Calculations on cubic Fe4 La1 P12 (Im3̄, no. 204) with DFT (PBE) yield a volume of 14.2 Å³/atom. Experimentally, it has a volume of 14.13 Å³/atom (diffraction).
Calculations on SrFe2Sn9 (P6/mmm) with DFT (PBE) yield a volume of 26.2 Å³/atom.